When SeO3 (P-421c) is measured, the volume is 15.32 Å³/atom (diffraction). Calculations on SeO3 in R-3c with DFT (PBEsol) yield a volume of 9.7 Å³/atom.
Measurements on BaSe (Fm-3m) find a volume of 35.94 Å³/atom (diffraction). Calculations on hexagonal BaSe in P6_3mc, no. 186 with PBEsol+D3(BJ) yield a volume of 40.0 Å³/atom.
With r2SCAN meta-GGA, we obtain for LaNi4Si in Cmmm a volume of 14.1 Å³/atom.
With r2SCAN meta-GGA, we obtain for tetragonal ReRh5Ni2 in I4/mmm, no. 139 a volume of 13.2 Å³/atom.
With r2SCAN+rVV10, we obtain for tetragonal CuPbOS in P4/nmm, no. 129 a volume of 20.4 Å³/atom.
Calculations on ZrTiTa12W2 in Fm-3 (+2% uniaxial strain along [110]) with EAM (force field) yield a volume of 18.7 Å³/atom.
Calculations on orthorhombic CaPbSn2Te4 in Imma, no. 74 (Imma order with 62% unlike pairs) with PET-OMAD-S (machine-learned potential) yield a volume of 32.1 Å³/atom.
Calculations on orthorhombic InBi3Se2Te4 in Imm2, no. 44 with DFT (PBEsol) yield a volume of 29.9 Å³/atom.
Calculations on tetragonal Mg3Au4Al in I4/mmm, no. 139 with HSE06 hybrid DFT yield a volume of 17.2 Å³/atom.
Calculations on cubic YTiCl6 in Fm-3m, no. 225 with r2SCAN meta-GGA yield a volume of 31.9 Å³/atom.
Calculations on trigonal MnCo3Ga2 in P-3m1, no. 164 (-1.2% uniaxial strain along [1-100]) with MACE-MPA-0 (machine-learned potential) yield a volume of 11.9 Å³/atom.
With MS0, we obtain for monoclinic BaTeP2O8 in C2/m, no. 12 a volume of 15.1 Å³/atom.
Experiment gives CrB2 (P6/mmm) a volume of 7.82 Å³/atom (diffraction). With HSEsol, we obtain for AlB2-type CrB2 (remark: doubtful) a volume of 7.7 Å³/atom.
Calculations on tetragonal Ba2Pt4Sn3Bi in P-4m2, no. 115 with r2SCAN meta-GGA yield a volume of 24.8 Å³/atom.
Experiment gives unstrained InSb (F-43m) a volume of 33.98 Å³/atom (diffraction). With SG4, we obtain for InSb-I (-1.6% biaxial strain in the (110) plane) a volume of 33.9 Å³/atom.
Calculations on orthorhombic Ti2CoIrGe2 in Pmc2_1, no. 26 with r2SCAN meta-GGA yield a volume of 14.4 Å³/atom.